First-principles data

[PBE] HfZrPb2O6 (#25), uniaxially strained by +1.6% along [001] (remark: doubtful): m_h* (harmonic average over directions) = 0.608 m₀
[PBE] SnPtCoAu (#216): density of electronic states g(E) within roughly 0.2 eV on either side of the Fermi level = 0.977 states/eV per atom, average Fermi velocity = 3.393 10⁵ m/s, spin polarisation near the Fermi level = -59.96 %, largest atomic spin magnetic moment = 1.662 μB
[PBEsol] RuCo2NiSi8 (Cmmm), -2% biaxial strain in the (001) plane: atomic volume = 13.0 Å^3/atom
[PBEsol] CsRbPbCl6 (F-43m): ΔH_f = -1.38 eV/atom
[PBEsol+SOC] Al3SbP2As2 (#42): theoretical band gap = 0.00 eV
[PBE] ordered PbSi0.5Ge1.5 (#8): ΔH_f = 0.21 eV/atom
[vdW-DF] α-Al2O3 (#167): atomic volume = 9.0 Å^3/atom [measured: volume 8.48 Å³/atom (diffraction)]
[PBE+D3(BJ)] Mo2Sn2S7Se (#156), uniaxially strained by +0.5% along [11-20]: density of electronic states g(E) within roughly 0.4 eV on either side of the Fermi level = 0.188 states/eV per atom, strain energy per atom = 0.193 meV atom⁻¹, longitudinal stress in uniaxial tension (+) or compression (−) = 0.717 GPa